Simulation summary

[revPBE] rhombohedral Ni4PdCuSn2 (R-3m, #166): volume = 14.2 Å³ per atom
[MACE-MPA-0 (machine-learned potential)] tetragonal MnFeRh2 (P4/mmm, #123): volume = 13.9 Å³ per atom
[SevenNet-l3i5 (machine-learned potential)] NiAs-type CrSb (P63/mmc), at 2.5 GPa: volume = 19.9 Å³ per atom [observed: CrSb (P63/mmc) at ambient pressure: volume 19.88 Å³/atom (diffraction)]
[PET-OMAD-S (machine-learned potential)] monoclinic CuInTe2 (C2/m, #12): volume = 23.9 Å³ per atom [observed: CuInTe2 (I-42d): volume 29.33 Å³/atom (diffraction)]
[PET-OMat-S (machine-learned potential)] tetragonal Bi2RuScO6 (P4/mmm, #123), at 8 GPa: volume = 12.4 Å³ per atom
[DFT (PBE)] orthorhombic CeNiSi2 (Cmcm, #63), -1% isotropic strain within the (001) plane: volume = 16.8 Å³ per atom
[DFT (PBE)] trigonal TiCoNiSi6 (P3m1, #156), -1% [11-20] uniaxial strain: volume = 14.2 Å³ per atom
[EAM (force field)] CsCl-type MgAu, at 5 GPa: volume = 18.2 Å³ per atom [observed: MgAu (Pm-3m) at ambient pressure: volume 17.48 Å³/atom (diffraction)]
[Tersoff (force field)] monoclinic ordered Ge0.8Si0.2 (C2/m, #12), -0.8% isotropic strain within the (100) plane: volume = 21.8 Å³ per atom
[MACE-MPA-0 (machine-learned potential)] Ba4Al2TaNbO12 (I4/mmm): volume = 13.4 Å³ per atom
[MACE-MPA-0 (machine-learned potential)] orthorhombic ordered Hf0.5Zr0.5Ge (Pmmn, #59) (remark: doubtful): volume = 19.0 Å³ per atom
[DFT (PBE)] tetragonal RuSn2 (P4_2/mnm, #136): volume = 24.9 Å³ per atom [observed: RuSn2 (I4/mcm): volume 19.37 Å³/atom (diffraction)]
[DFT (PBEsol)] MgZnSi2O6 (R3), at 6 GPa: volume = 8.7 Å³ per atom
[PBE+rVV10L] orthorhombic Ru3Co (Imm2, #44), -1.5% [010] uniaxial strain: volume = 12.8 Å³ per atom
[r²SCAN+rVV10] 2H-WSe2 (P63/mmc), +1.2% biaxial strain in the (0001) plane: volume = 21.2 Å³ per atom [observed: unstrained WSe2 (P63/mmc): volume 20.26 Å³/atom (diffraction)]
[SevenNet-0 (machine-learned potential)] Ca2In3As3 (P4mm): volume = 24.6 Å³ per atom